Calculated properties

CrSc3O6 in R-3; HSE06; calculated E_gap 5.0 eV
In6Se7 in P21/m; HSE06; calculated direct gap Eg^dir 0.31 eV [experiment: smallest direct gap = 0.81 eV (20 K, microthermoreflectance)]